Simulation summary

crystal & symmetry & system & theory & remark & theoretical band gap [eV] & measured \\
\hline
WSeTe & Pnnm, No. 58 & - & GLLB-SC & - & 1.28 & - \\
hafnium zirconate (HfZrO4) & P21/m, No. 11 & - & PBE & - & 4.27 & - \\
CdI2-type magnesium diiodide & - & - & HSE06@PBE & - & 4.47 & - \\
Cu2GaAlO4 (copper gallium aluminum oxide) & P-3m1, No. 164 & - & HSE06 & - & 2.69 & CuAl0.5Ga0.5O2 (alloy, R-3m): band gap 2.84 eV (optical absorption) \\
intermetallic LiAg3 & Imm2, No. 44 & - & PBE & - & 0.00 & - \\
BiSbTe3 & R3m, No. 160 & free-standing 2D crystal, 2L & PBEsol & - & 0.42 & - \\
SrPbTi2O6 (strontium lead titanium oxide) & Fm-3m, No. 225 & - & r²SCAN & - & 2.34 & Pb0.5Sr0.5TiO3 (alloy): optical gap 3.55 eV (film) \\
zinc-blende aluminium antimonide (110) surface & - & film thickness 10.9 Å & revPBE+D3 & - & 0.63 & bulk AlSb (F-43m): band gap 1.6 eV \\
phenacite-type trigermanium tetranitride & - & - & PBE+D3(BJ) & - & 1.86 & - \\
GeSSe & P3m1, No. 156 & free-standing 2D crystal, 2L & HSE06 & doubtful: the step to a band edge, which was taken from another method's bands, may not hold here & 0.57 & - \\
Zr3Al & - & (111) film, about 8 Å thick, with Tl for the outermost Al & PBE & - & 0.00 & - \\
2H-metallic silver & - & - & LDA+SOC & - & 0.00 & Ag (Fm-3m): band gap 0 eV (a metal, no gap) \\
Al2TaNbO8 & Cm & - & LAK & - & 3.65 & - \\
WMo2ReS8 (tungsten molybdenum rhenium sulfide) & Pm, No. 6 & free-standing 2D crystal, 2L & PBEsol & - & 0.00 & - \\
roquesite (copper indium disulfide) & - & (110)-oriented surface, film thickness 9.9 Å & HSE06 & - & 1.61 & bulk CuInS2 (I-42d): band gap 1.5 eV (optical absorption and thermoreflectance) \\
Co5ZnO8 & F-43m & - & RPBE & - & 0.36 & - \\
Cd3Se2Te (11-20) surface & P3m1, No. 156 & film thickness 4.4 Å & PBE & - & 2.15 & - \\
In2SeS & P63mc, No. 186 & free-standing 2D crystal, 3L & LDA & - & 0.74 & - \\
In2AsP (11-20) surface & P3m1, No. 156 & film thickness 8.4 Å & PBEsol & - & 1.30 & - \\
Cd4TeSe2S & P-42m, No. 111 & - & PBE & - & 0.42 & - \\
ZrSc2Ru3P3 (zirconium scandium ruthenium phosphide) & Amm2, No. 38 & - & LDA & - & 0.00 & - \\
zinc-blende aluminum monophosphide (110) surface & F-43m, No. 216 & film thickness 3.9 Å & PBE & - & 2.30 & bulk AlP (F-43m): band gap 2.45 eV (300 K, indirect) \\
Al2S3 & R-3c & (0001) surface, 10.9 Å film & PBE & - & 1.37 & bulk Al2S3 (wurtzite): band gap 4.1 eV (298 K) \\
SnGe3 (tin germanide) & C2/m, No. 12 & - & r²SCAN & - & 0.00 & - \\